Simulation summary

formula, symmetry, system, method, result, measured
In₄GeP₂S, I-42m, -, HSE06, computed smallest direct gap 1.015 eV, -
B₃N₂P, Imm2, -, r2SCAN, computed smallest direct gap 1.033 eV, -
KBrCl₂, R-3m, -, HSE06, computed smallest direct gap 3.997 eV; hole mass (harmonic mean over directions) 2.035 m_e; elastic constant C11 11.78 GPa; elastic constant C12 12.26 GPa; elastic constant C13 6.84 GPa; elastic constant C33 26.64 GPa, -
LaH₂Br, R-3m, external pressure of 3 GPa, r2SCAN+D3(BJ), computed smallest direct gap 3.223 eV, -
Sr₂SeH₂, I4/mmm, shear strain of +4.5% between the [110] and [001] directions, r2SCAN, computed smallest direct gap 2.793 eV, -
BaMgAsBr, P4/nmm, "+2% biaxial strain in (110), no Poisson relaxation", HSE06, "computed smallest direct gap 1.990 eV; energy relative to the unstrained cell 5.535 meV/atom; mean in-plane stress, positive in tension 1.436 GPa", -
RbLiGeF₆, P312, -, HSE06, computed smallest direct gap 8.761 eV, -
Ba₄SiGeS₄Se₄, Pm, uniaxial [010] strain of -1.5%, DD-RSH-CAM, computed smallest direct gap 3.875 eV, -
Zn2SnGeP4, I-4, -, HSE06, computed smallest direct gap 2.021 eV, -
Pb8S3Se4Te, R3m, -, PBE0, computed smallest direct gap 1.389 eV, -
LiHfPtGa, F-43m, -, HSE06, computed smallest direct gap 2.596 eV; hole mass (harmonic mean over directions) 0.539 m_e; shear modulus (Hill average) 80.72 GPa; Young's modulus (Hill average) 205.3 GPa; elastic constant C11 210.4 GPa; elastic constant C12 119.8 GPa, -
KRhTe₂, P-3m1, -, GW (G₀W₀@r2SCAN), computed smallest direct gap 1.466 eV, -
Be2Zn3Se4Te, Imm2, -, PBEsol, computed smallest direct gap 1.382 eV, -
Mg₃CdTe₄, P-43m, external pressure of 4 GPa, HSE06, computed smallest direct gap 3.016 eV, "Mg3CdTe4 (alloy, F-43m): band gap 2.8 eV (film)"
Ge5SSeTe3, Cm, -, optB86b-vdW, computed smallest direct gap 0.597 eV, -
Ba₂PI, R-3m, -, GW (G₀W₀@PBE), computed smallest direct gap 2.082 eV, -
cubic MgO₂, -, -, RS-DDH, computed smallest direct gap 8.317 eV, "MgO2 (Pa-3): optical gap 4.41 eV (nanostructure, UV-Vis absorption)"
GaB4As3PSb, P1, -0.8% uniaxial strain along [100], PBEsol, computed smallest direct gap 1.676 eV, -
BiSBr, P6₃mc, in the BiSeBr lattice, r2SCAN50, computed smallest direct gap 4.541 eV, "BiSBr (Pnma): smallest direct gap 2.03 eV (film, photothermal deflection spectroscopy)"
Al₂O₃, R3m, +1.2% isotropic strain within the (10-10) plane, M06-SX, computed smallest direct gap 6.531 eV, "unstrained Al2O3 (α, R-3c): band gap 8.7 eV (single crystal)"
MgCd₄S₂Se₃, R3m, -, BLYP, computed smallest direct gap 0.703 eV, -
MgAl₄As₄Se, R3m, -, TPSS, computed smallest direct gap 1.891 eV, -
Pb5SnS2Te4, Pm, -1.2% biaxial strain in the (100) plane, optB88-vdW, computed smallest direct gap 0.536 eV, -
LaAuS₂, R-3m, -, HSE12, computed smallest direct gap 3.934 eV, -